| Compound | Space group | System | Theory | Remark | Result | experiment |
|---|---|---|---|---|---|---|
| ZrV4Mo | F-43m | Cr substituting for V, 1 in 16 | PBEsol | - | substitution energy E_sub -0.22 eV | - |
| FrRbSb3 | Fmmm | neutral Rb vacancy, 30-atom cell | HSE06 | - | computed largest energy gap near the Fermi level 0.453 eV; computed E_LUMO − E_HOMO 0.000 eV | - |
| PH4Br | P4/nmm | sheet, 3 layers | HSE06+D3 | - | ionization potential 7.84 eV | - |
| V3Se4 | #12 | (010)-oriented surface, film thickness 8.3 Å | r²SCAN | not the ground state; doubtful: this method may have relaxed the cell to another structure than the given one | E_surf 0.87 J/m² | - |
| Ca2RuH6 | Fm-3m | (111) surface, 12.3 Å film | HSE12s | - | ionization potential 4.90 eV | - |
| ScRhAs | P-62m | (10-10) surface, 22.7 Å film | MS0 | - | DOS within ~0.2 eV of EF 0.637 states/eV per atom | - |
| SnPtS2Se2 | #8 | 2D form, 1L nanosheet | LDA | doubtful | electron affinity χ 4.69 eV | - |
| Ti3TaRu2 | P4/mmm | neutral Ti vacancy (8-fold site), 24-atom cell, from the pure elements | OFR2 | doubtful: it includes the strain energy of another functional's geometry | formation enthalpy 4.13 eV | - |
| Ge2Bi2STe4 | #160 | V_{Te}⁰ (next to 3 Ge), 36-atom simulation cell | mBEEF | - | computed largest energy gap near the Fermi level 0.454 eV; computed E_LUMO − E_HOMO 0.020 eV | - |
| ordered Al0.5Ga0.5BiO4 | #71 | - | vdW-DF3-opt2 | - | atomic volume 11.8 A^3/atom | - |
| GeAl2O4 | #40 | Si_{Al}, 1/12 substitution | r²SCAN+rVV10 | - | net spin magnetic moment per cell 1 Bohr magnetons; largest on-site spin moment 0.188 Bohr magnetons | - |
| IrAl3 | #194 | Li_{Ir}, x_Li = 5.56% | MS-B86bl | - | DOS within ~0.4 eV of EF 0.233 states/eV per atom | - |
| double perovskite Ba2CdTeO6 | - | (110)-oriented surface, film thickness 8.8 Å | r²SCAN+D3(BJ)-ATM | - | electron affinity χ 4.48 eV | - |
| Rh3Sn4 | #166 | (11-20)-oriented surface, film thickness 10.2 Å | PBEsol | - | E_surf 1.27 J/m² | - |
| TaSn2 | #180 | - | OFR2 | - | DOS within ~0.2 eV of EF 0.496 states/eV per atom | - |
| La12Y3In | #123 | V_{La}⁰ (site 4 of 5), 32-atom cell, μi = μi(pure element) | r²SCAN | - | formation enthalpy 1.66 eV | - |
| Co8Al | #139 | (001)-oriented surface, film thickness 5.2 Å | PBEsol | - | E_surf 2.90 J/m² | - |
| zirconium silicon telluride (ZrSiTe) | #129 | - | HSE03 | - | computed electronic band gap 0.00 eV | - |
| In2Sb2Se3Te3 | P1 | - | HSE06+D3(BJ) | doubtful: it includes the strain energy of another functional's geometry | enthalpy of formation -0.28 eV/atom | - |
| TaPt2 | - | (001)-oriented film, ~8 Å thick ({11-20} of the parent hexagonal lattice) | PBEsol+D3(BJ)-ATM | - | work function φ 4.25 eV | - |
| LaPd2Au | #51 | (001)-oriented surface, film thickness 20.5 Å | r²SCAN | - | E_surf 1.04 J/m² | - |
| InGaO3 | #169 | - | r²SCAN | - | atomic volume 15.9 A^3/atom | InGaO3 (P63/mmc): volume = 11.42 Å³/atom (diffraction) |
| Sn3Se4 | #12 | (001)-oriented surface, film thickness 6.2 Å | r²SCAN+rVV10 | - | ionization potential 5.07 eV | - |
| Mg4NiAu2 | #166 | (10-10)-oriented surface, film thickness 5.2 Å | HSE06 | - | work function φ 3.71 eV | - |